DFT results

Task: estimate the r²SCAN+rVV10 result for Sc2ZrS4 [Cmmm].
Answer: bulk modulus B0 83 GPa

Task: estimate the r2SCAN result for Mn4IrGa [P21/m].
Answer: bulk modulus B0 118 GPa

Task: estimate the r2SCAN result for chalcopyrite AgGaS2 [I-42d].
Answer: bulk modulus B0 68 GPa
Experiment gives AgGaS2 (I-42d) a bulk modulus of 60 GPa (give or take 8, by high-pressure x-ray diffraction).

Q: What does r2SCAN give for Rb2K2TiSiF12 [R-3m]?
A: The bulk modulus B0 is 22 GPa.

Q: What does r2SCAN give for MnNi2 [I4/mmm]?
A: The bulk modulus B0 is 172 GPa.

Task: estimate the r²SCAN+rVV10 result for BaSiF6 [R-3m].
Answer: bulk modulus B0 68 GPa

Task: estimate the r²SCAN+U result for AlMo2(BO3)3 [C2/c].
Answer: bulk modulus B0 200 GPa

Q: What does r2SCAN give for TiV4W3 [P-4m2]?
A: The bulk modulus B0 is 196 GPa.